Formula	Space group	Case	Functional	Remark	Result	measured
SrAl$_{4}$	No. 139	cesium atom occupying a strontium lattice site (Cs$_{\mathrm{Sr}}$), 1/5 substitution	revPBE	doubtful: it includes the strain energy of another functional's geometry	energy of substitution 2.0 eV	-
InAl3N4	P3m1	Zn substituting for In, 1 in 4	PBE	-	energy of substitution 0.3 eV	-
HfTiO4	P2/c	-	r2SCAN	doubtful: it includes the strain energy of another functional's geometry	ΔE$_{f}$ -3.6 eV atom⁻¹	HfTiO4 (orthorhombic alpha-PbO2 type, disordered, Pbcn): formation enthalpy -2034 kJ/mol (powder, 298 K, oxide-melt solution calorimetry with tabulated oxide enthalpies)
Bi$_{4}$SSe$_{5}$	-	free-standing 2D crystal	PBEsol	doubtful	E$_{vac}$ − E$_{CBM}$ 5.1 eV	-
GaAlAs$_{2}$	-	thin film exposing the (11-20) face, ~8 Å thick ({110} of the parent cubic lattice), outermost As replaced by Sb	HSE06@PBE	-	calculated electronic band gap 1.0 eV	-
rutile vanadium dioxide(100) surface	-	6.8 Å thin film	PBEsol	-	density of states within about 0.2 eV of the Fermi energy 0.429 states/eV per atom; degree of spin polarisation around E$_{F}$ 76.69 %; max. atomic spin moment m$_{s}$ 1.057 Bohr magnetons	-
GeZrO$_{4}$(100) surface	No. 65	13.1 Å thin film	rigid-ion Morse (force field)	-	surface energy per unit area 2.3 J m-2	-
zinc blende SnGe	-	-	PET-OMat-S (machine-learned potential)	-	bulk modulus K 43 GPa	-